First-principles data

LDA+SOC predicts that B2 CuZr ((111) in-plane biaxial strain of -1%) (remark: doubtful: the average over energy may be far from the value at the Fermi level itself, and can even change the other way) has an electronic DOS in a window of about ±0.2 eV centered on the Fermi energy of 1.343 states/eV per atom. PBEsol predicts that Sb [Pm-3m] has an average Fermi velocity of 15.85 10⁵ m/s. PBE predicts that Sc2GaAlO6 [R3] (remark: doubtful) has a hole effective mass (harmonic mean over directions) of 1.313 m0. HSE06@PBE gives vacancy-ordered double perovskite Cs2SnCl6 [Fm-3m] (-1.5% biaxial strain in the (001) plane) a calculated lowest direct band-gap energy E_dir of 3.943 eV. When unstrained Cs2SnCl6 (vacancy-ordered double perovskite, Fm-3m) is measured, the band gap is 3.9 eV. PBEsol gives TiMn2 [P63/mmc] (-1.5% uniaxial strain along [1-100]) an electronic DOS in a window of about ±0.4 eV centered on the Fermi energy of 1.280 states/eV per atom, a strain energy per atom of 1.389 meV/atom and a uniaxial stress σ (positive in tension) of -2.533 GPa. revTPSS predicts that ZrV5CN5 [P3m1] ((0001) in-plane biaxial strain of -1%) has an electronic DOS in a window of about ±0.4 eV centered on the Fermi energy of 0.408 states/eV per atom. PBE gives VSiC2 [P3m1] (on the lattice of NbSiC2) a total magnetic moment per atom of 0.11 μ_B/atom. PBE gives HfZr2N3 [I4/mmm] ((100) in-plane biaxial strain of +2%) (remark: doubtful: the k-mesh, or the interpolation on it, may be too coarse) an electronic DOS in a window of about ±0.2 eV centered on the Fermi energy of 0.310 states/eV per atom. SCAN predicts that CsCl-type LuHg has a calculated energy gap of 0.00 eV. PBE predicts that Y2ScNbO7 [Cm] (+2.4% biaxial strain in the (010) plane) has a strain energy per atom of 8.778 meV/atom and an average in-plane stress (tensile positive) of 3.765 GPa. SevenNet-l3i5+D3(BJ) (machine-learned potential) predicts that lithium tantalate [Cmcm] has an E_f of -2.55 eV per atom. In experiments on LiTaO3 (rhombohedral, R3c), the formation enthalpy is -1416 kJ/mol (powder, 298 K, oxide melt solution calorimetry with thermochemical cycle). PBEsol gives LuIn2AlO6 [R3] (remark: doubtful) a hole effective mass (harmonic mean over directions) of 2.749 m0. r2SCAN predicts that Zn2HfSnO6 [R3] (remark: doubtful: it includes the strain energy of another functional's geometry) has an E_f of -2.29 eV per atom. PET-MAD-S 1.6 (machine-learned potential) predicts that LiTlIn2C2 [P-6m2] (remark: without LO-TO splitting) has a highest Γ-point phonon frequency of 1454 cm^-1. r2SCAN gives a 2D form of zirconium(IV) sulfide (uniaxial strain εxx = -1.5%, x ∥ shortest lattice vector) a VBM depth below vacuum of 6.71 eV. PET-OMAD-S (machine-learned potential) gives Zn2Ag2AlAs [P4mm] an average volume per atom of 16.9 Å³ per atom. PBEsol gives Cs2S [Pnma] a density ρ of 4.258 g/cm3, a mean distance to the closest neighbouring atom of 3.388 Å, a cell length a of 8.522 Å, a b of 5.294 Å, a c-axis lattice parameter of 10.30 Å and an average distance from the Cs site to the atoms in its nearest-neighbour shell of 3.447 Å. As measured, it has a density of 4.19 g/cm³ (direct density measurement) and a = 8.571, b = 5.383, c = 10.385 Å (diffraction, on the paper's own axes). PBE gives TiZr2O6 [Immm] (under 1.5 GPa pressure) a lowest optical-branch frequency at the BZ center (negative for an imaginary mode) of -206.1 cm^-1. PBE0@PBE gives hexagonal GST-147 [P-3m1] ((0001) in-plane biaxial strain of -1%) (remark: doubtful: the step to a band edge, which was taken from another method's bands, may not hold here) a calculated lowest direct band-gap energy E_dir of 0.786 eV. SevenNet-0 (machine-learned potential) predicts that Lu4PO4Cl [C2/m] has an average volume per atom of 16.6 Å³ per atom. PBE predicts that KGaBr3 [R3c] has an electronic DOS in a window of about ±0.2 eV centered on the Fermi energy of 0.205 states/eV per atom. rev-vdW-DF2 gives TiAl [Cmmm] (on the lattice of MoAl) an electronic DOS in a window of about ±0.2 eV centered on the Fermi energy of 1.065 states/eV per atom. revPBE gives scandium aluminate perovskite ((001) in-plane biaxial strain of +1.2%) a calculated energy gap of 4.63 eV. mBJ predicts that SnGe2SiO8 [Imm2] (under 8 GPa pressure) has an electron effective mass of 0.34 m0. HSEsol predicts that Sr2InMnO5F [Pmmm] (remark: not the ground state) has a total magnetic moment per atom of 0.31 μ_B/atom. PBE predicts that TiMoN2 [P3m1] has an E_f of -0.80 eV per atom. SevenNet-0 (machine-learned potential) predicts that Na2PdH2 [I4/mmm] has an average volume per atom of 14.6 Å³ per atom. r2SCAN+rVV10 gives Li4TiCO6 [C2] (remark: doubtful) an electron effective mass of 8.16 m0. r2SCAN gives Ni4Sn2As2O13 [Imm2] a total magnetic moment per atom of 0.00 μ_B/atom. PBEsol gives YNbO4 [P2/c] (started as Pc) an average volume per atom of 12.0 Å³ per atom. As measured, YNbO4 (C2/c) has a volume of 12.22 Å³/atom (diffraction). r2SCAN+rVV10 predicts that InGaAlP3 [P3m1] has an electron effective mass of 0.13 m0. PBEsol gives tetratantalum hafnium pentacarbide [R-3m] (+1% (0001) biaxial strain, out-of-plane dimension fixed) a mean distance to the closest neighbouring atom of 2.242 Å, a shortest C–X distance (X in the first shell) of 2.229 Å and a longest C bond length in the first coordination shell of 2.292 Å.